PET-OMat-S (machine-learned potential) run on BaNb2O6 (Pmma), -1.2% biaxial strain in the (001) plane finished: mean atomic volume = 14.5 Å³/atom; vs measured: unstrained BaNb2O6 (P21/c): volume = 13.86 Å³/atom (diffraction)
PET-OMat-S (machine-learned potential) run on CaRhPdGe₂ (I4̄m2, No. 119) finished: mean atomic volume = 18.7 Å³/atom
rev-vdW-DF2 run on MoW₂Se₃Te₃ (P3m1, No. 156), at 4 GPa finished: mean atomic volume = 21.4 Å³/atom
HSE run on Li₂MgSn (F4̄3m, No. 216) finished: mean atomic volume = 19.2 Å³/atom
rev-vdW-DF2 run on NbSeS (P3̄m1, No. 164), P-3m1 order with 12% unlike pairs finished: mean atomic volume = 20.2 Å³/atom
MACE-MPA-0 (machine-learned potential) run on BaTi2O5 (C2/m), at 8 GPa finished: mean atomic volume = 12.4 Å³/atom; vs measured: BaTi2O5 (C2/m) at ambient pressure: volume = 12.68 Å³/atom (diffraction)
HSE run on Fe₃CoNi₈ (Cmmm, No. 65) finished: mean atomic volume = 11.2 Å³/atom
TPSS run on Bi₈Te₃ (R3̄m, No. 166) finished: mean atomic volume = 35.4 Å³/atom
GGA-PBEsol run on HfOSe (P4/nmm, No. 129), -2.25% biaxial strain in the (110) plane finished: mean atomic volume = 13.9 Å³/atom
GGA-PBEsol run on La₄Ga₃ (R3̄, No. 148) finished: mean atomic volume = 26.3 Å³/atom
MACE-MPA-0+D3(BJ) (machine-learned potential) run on SrCa₃SiGe (Pm, No. 6) finished: mean atomic volume = 27.7 Å³/atom
HSE run on Au₂AlGaSe₄ (I4̄, No. 82) finished: mean atomic volume = 24.4 Å³/atom
MACE-MPA-0 (machine-learned potential) run on Y₂Au₆Al (C2/m, No. 12) finished: mean atomic volume = 20.6 Å³/atom
PET-MAD-S 1.6 (machine-learned potential) run on CuAlSnSe₄ (I4̄, No. 82) finished: mean atomic volume = 25.2 Å³/atom
r2SCAN+D3(BJ) run on N (Pa-3) finished: mean atomic volume = 19.7 Å³/atom
SCAN run on Rb₃TaSe₄ (I4̄3m, No. 217) finished: mean atomic volume = 35.7 Å³/atom
rigid-ion Morse (force field) run on MgZn₃O₄ (Pm, No. 6), -1.5% uniaxial strain along [001] finished: mean atomic volume = 11.7 Å³/atom
GGA-PBEsol run on Ba₂Sr₂Zn (I4/mmm, No. 139), +2.25% uniaxial strain along [100] finished: mean atomic volume = 45.3 Å³/atom
r²SCAN run on KGdTe₄ (P4/nbm, No. 125) finished: mean atomic volume = 34.8 Å³/atom; vs measured: volume = 33.85 Å³/atom (diffraction)
r²SCAN run on SrGaP2O8 (C2/m) finished: mean atomic volume = 12.7 Å³/atom
GGA-PBEsol run on PbMgSeTe (P2/m, No. 10) finished: mean atomic volume = 27.1 Å³/atom
GGA-PBEsol run on Ti₄VN₄ (I4/m, No. 87) finished: mean atomic volume = 10.0 Å³/atom
r²SCAN run on TiMnAu₆ (P4/mmm, No. 123) finished: mean atomic volume = 17.3 Å³/atom
PET-OMat-S (machine-learned potential) run on YInGaN3 (Imm2) finished: mean atomic volume = 12.6 Å³/atom